DFT results

PBEsol gives HfPbO<sub>4</sub> (P-4m2) a mean atomic volume of 12.0 Å^3/atom.
revTPSS predicts that In<sub>2</sub>GaAlP<sub>4</sub> (I-4) has an electron effective mass of 0.13 m0.
LDA+U gives VFeS<sub>2</sub>F<sub>2</sub> (Pmm2) a net magnetization of 1.06 μ_B/atom.
SevenNet-l3i5 (machine-learned potential) predicts that LaTiAsO<sub>6</sub> (P312) has a compression modulus of 136 GPa.
optB88-vdW predicts that PbCaZr<sub>2</sub>O<sub>6</sub> (P4/mmm) (remark: doubtful) has a m<sub>h</sub>* (harmonic average over directions) of 1.886 m0.
r²SCAN+rVV10 gives Sr3HfMn2O9 (P4mm) (-0.75% biaxial strain in the (001) plane) a net magnetization of 0.00 μ_B/atom.
PBEsol predicts that TiWRh<sub>2</sub> (P4/mmm) has an a of 2.782 Å, a length of lattice vector c of 7.458 Å, a D<sub>calc</sub> of 12.58 g/cm^3, a mean nearest-neighbour distance of 2.707 Å, a shortest Ti–neighbor distance in the first coordination shell of 2.704 Å and a longest Ti–neighbour distance in the first coordination sphere of 2.782 Å.
LAK predicts that AgCu<sub>2</sub>Al<sub>3</sub> (P2/m) has a DOS near E<sub>F</sub> (about ±0.2 eV) of 0.288 states/eV per atom.
PET-MAD-S 1.6 (machine-learned potential) predicts that BaSrZr<sub>2</sub>O<sub>6</sub> (P4/mmm) (12 GPa) has a mean atomic volume of 13.6 Å^3/atom.
PBE+D3(BJ) gives InAl<sub>3</sub>N<sub>4</sub> (P3m1) (15 GPa) a m<sub>h</sub>* (harmonic average over directions) of 0.769 m0.
LDA predicts that KLaZr<sub>2</sub>O<sub>6</sub> (Pmm2) has a mean atomic volume of 13.7 Å^3/atom.
PBEsol gives hexagonal InGaO<sub>3</sub> (uniaxial [0001] strain of -1.5%) a mean atomic volume of 11.5 Å^3/atom. Experimentally, unstrained InGaO3 (P63/mmc) has a volume of 11.42 Å³/atom (diffraction).
r²SCAN+rVV10 gives Pb<sub>2</sub>TiSnO<sub>6</sub> (P4/mmm) a m<sub>h</sub>* (harmonic average over directions) of 0.529 m0.
PET-OMAD-S (machine-learned potential) predicts that Pb<sub>2</sub>Ge<sub>3</sub>Si<sub>3</sub> (Cm) has a Hill-averaged shear modulus G<sub>H</sub> of 27.92 GPa, a Young's modulus (Voigt–Reuss–Hill average) of 71.82 GPa, a polycrystalline Poisson's ratio ν (Hill average) of 0.286, a polycrystalline longitudinal sound velocity of 3.986 km s⁻¹, a polycrystalline shear wave velocity of 2.182 km s⁻¹ and a θ<sub>D</sub>^el of 246.6 K.
optB88-vdW gives NiSe (nickel selenide) (P4/nmm) (using the CuSe cell parameters) a DOS near E<sub>F</sub> (about ±0.2 eV) of 1.376 states/eV per atom and an average band velocity magnitude at E<sub>F</sub> of 2.825 10⁵ m/s.
MACE-MPA-0 (machine-learned potential) gives ThAu (Cmcm) (+1% biaxial strain parallel to (001)) an elastic strain energy of 1.258 meV atom⁻¹ and a half-trace of the in-plane stress tensor (compression negative) of 0.751 GPa.